First-principles data

crystal & space group & system & method & remark & result & measured \\
\hline
Cs2GeF2Cl4 & I4/mmm, no. 139 & - & LDA & doubtful & orientationally averaged effective hole mass (harmonic average) 1.823 m_0 & - \\
Ge3BiGaTe6 & Cm & neutral Ge vacancy (site 2 of 3), 33-atom cell & r2SCAN+rVV10 & - & average outward displacement of the defect's nearest neighbors -0.017 Å; largest atomic shift in the host crystal 0.238 Å & - \\
NbMnAs & P-62m, no. 189 & neutral missing Mn atom (v_{Mn}), 27 atoms per supercell & PBEsol & not the ground state; doubtful: the cells may be in different spin or electronic states, so their differences needn't come from the stated change & near-Fermi-level density of states (DOS, window half-width ≈ 0.4 eV) 0.722 states/eV per atom; spin polarization P close to the Fermi level 2.59 %; M_tot per cell 7.585 μ_B; maximum spin magnetic moment on a single atom 1.957 μ_B & - \\
Sc2Hf2N3 & P-1, no. 2 & neutral Sc antisite on the Hf site (Sc_{Hf}), vs. pure elements, 28 atoms/cell & PBEsol & - & ΔEf -0.3 eV & - \\
TaFeCo4 & F-43m & neutral Fe-on-Co antisite, 24-atom cell & HISS & - & near-Fermi-level density of states (DOS, window half-width ≈ 0.4 eV) 0.227 states/eV per atom; spin polarization P close to the Fermi level 18.36 %; M_tot per cell 36.89 μ_B; maximum spin magnetic moment on a single atom 3.247 μ_B & - \\
Fe2Pt4Ni3 & C2/m, no. 12 & neutral Fe antisite on the Ni site (Fe_{Ni}) (next to 4 Fe and 8 Pt), vs. pure elements, 36 atoms/cell & MACE-MPA-0 (machine-learned potential) & - & ΔEf 0.0 eV & - \\
In2Al3GaP6 & Cm, no. 8 & - & PET-OMAD-S (machine-learned potential) & - & volume per atom 22 Å3/atom & - \\
La4YIn5 & P4/mmm & - & PET-OMat-S (machine-learned potential) & - & lowest Γ-point phonon frequency excluding acoustic modes (imaginary reported as negative) 36.39 cm^-1 & - \\
YPd4P2 & P42/mnm, no. 136 & neutral missing Pd atom (v_{Pd}), vs. pure elements, 28 atoms/cell & MS0 & doubtful: it includes the strain energy of another functional's geometry & ΔEf 1.1 eV & - \\
ordered In0.8Ga0.2As & I-4m2, no. 119 & neutral missing As atom (v_{As}) (site 1 of 3), vs. pure elements, 30 atoms/cell & PET-OMAD-S+D3(BJ) (machine-learned potential) & - & ΔEf 2.0 eV & - \\
(110) LaCoPdSb2 surface & P4/nmm, no. 129 & 9.0 Å thick layer & r2SCAN & - & mean NN distance 2.653 Å; film thickness (nucleus to nucleus) 7.344 Å; min. internuclear distance 2.448 Å & - \\
ordered Ga0.5Al0.5P0.75Sb0.25 & Amm2, no. 38 & - & r2SCAN & - & unit cell dimension a 3.984 Å; b-axis lattice constant 7.990 Å; cell parameter along the c axis 11.26 Å & - \\
C15 TaV2 & Fd-3m, no. 227 & In incorporated on the Ta sublattice (In_{Ta}), 1 out of 8 & HSE06 & - & near-Fermi-level density of states (DOS, window half-width ≈ 0.4 eV) 0.691 states/eV per atom & - \\
(11-20) ordered Sr0.5Ca0.5AgAs surface & P-3m1, no. 164 & 4.5 Å thick layer & HSE06 & - & calculated energy gap 0.8 eV & - \\
TaTi4Pt3 & Cmmm, no. 65 & - & MACE-MPA-0 (machine-learned potential) & doubtful: it relaxed to a cell whose proportions differ from the given one's by over 8% & ΔHf -0.7 eV per atom & - \\
1T-PtS2 & P-3m1 & Nb substituting for Pt, 1 in 9 & OFR2 & doubtful: it includes the strain energy of another functional's geometry & ΔE_sub -0.9 eV & - \\
(11-20) Pt2CuZn surface & R-3m, no. 166 & 4.1 Å thick layer & r2SCAN+SOC & doubtful: it includes the strain energy of another functional's geometry & surface energy 1.8 J m⁻² & - \\
TaWN & P4/nmm, no. 129 & Nb incorporated on the Ta sublattice (Nb_{Ta}), 1 out of 8 & r2SCAN+SOC & - & ΔE_sub -0.1 eV & - \\
WSnS4 & P1, no. 1 & - & HSE06 & - & calculated energy gap 0.0 eV & - \\
Sn3S2Se4 & P-3m1, no. 164 & As incorporated on the S sublattice (As_{S}), 1 out of 8 & r2SCAN+D3(BJ) & - & M_tot per cell 1 μ_B; maximum spin magnetic moment on a single atom 0.256 μ_B & - \\
(001) LaRhGe surface & C2/m, no. 12 & 10.4 Å thick layer & PBEsol & - & work function φ 2.5 eV & - \\
CuCo2As2O8 & P-1, no. 2 & - & PBEsol & - & volume per atom 12 Å3/atom & - \\
AcFBrI & R3m, no. 160 & ultrathin sheet, 2 monolayers & rVV10 & - & orientationally averaged effective hole mass (harmonic average) 0.709 m_0 & - \\
delafossite copper aluminum oxide & R-3m, no. 166 & Ta incorporated on the Cu sublattice (Ta_{Cu}), Ta doping level: 25% & LDA+U & doubtful: the moment doesn't fit the electron count, so bands are partly filled on this k-mesh & calculated energy separation between the highest filled and lowest empty states 0.000 eV & - \\
Cd4LaGd3Pd8 & Pm-3m, no. 221 & - & PBEsol & doubtful: the cell and its end members may not have kept one structure & ΔE_mix vs. R-3m CdLaPd2 and R-3m CdGdPd2 14.01 meV atom⁻¹ & - \\
RhNi4Cu4 & I4/mmm & (110) surface, 10.7 Å film & PBEsol & - & surface energy 2.2 J m⁻² & - \\
AgZn3InS5 & P1, no. 1 & Se incorporated on the S sublattice (Se_{S}) (site 2 of 10), 1 out of 20 & HSEsol & - & calculated largest energy gap near the Fermi level 2.241 eV; calculated energy separation between the highest filled and lowest empty states 2.241 eV & - \\
Ba2SrV2O8 & R-3m, no. 166 & neutral interstitial Sr (Sr_{i}), vs. pure elements, 26 atoms/cell & r2SCAN & - & ΔEf 5.1 eV & - \\
Zr4CoPt & P4/mcc & - & v2-sregTM & - & near-Fermi-level density of states (DOS, window half-width ≈ 0.4 eV) 1.174 states/eV per atom & - \\
HfZrSnSe6 & - & Ta incorporated on the Zr sublattice (Ta_{Zr}) in a sheet, 1 out of 4 & PBEsol & - & work function φ 5.5 eV & - \\
ordered CdSe0.5Te0.5 & Pmm2, no. 25 & neutral missing Te atom (v_{Te}) (site 1 of 3), vs. pure elements, 24 atoms/cell & HSE06 & doubtful: it includes the strain energy of another functional's geometry & ΔEf 2.8 eV & - \\
calcium pyroniobate (Ca2Nb2O7) & C2/m, no. 12 & - & r2SCAN+rVV10 & - & volume per atom 16 Å3/atom & Ca2Nb2O7 (Pna21): volume 12.73 Å³/atom (293 K, diffraction) \\